Experiment gives unstrained ZrS2 (1T, P-3m1) a band gap of 1.7 eV. We ran PBE0 on zirconium disulfide (ZrS2) (No. 166) (ε_biax = +2% in the (0001) plane) and found that its calculated E_g is 2.36 eV.
We ran HSE06 on Pb4GeSe3Te2 (No. 160) (lattice parameters set to Pb4SnSe3Te2 values) (remark: doubtful: the cells may differ in a second way, such as a distortion that only some of them made, so their differences needn't come from the stated change) and found that its calculated E_g is 1.03 eV.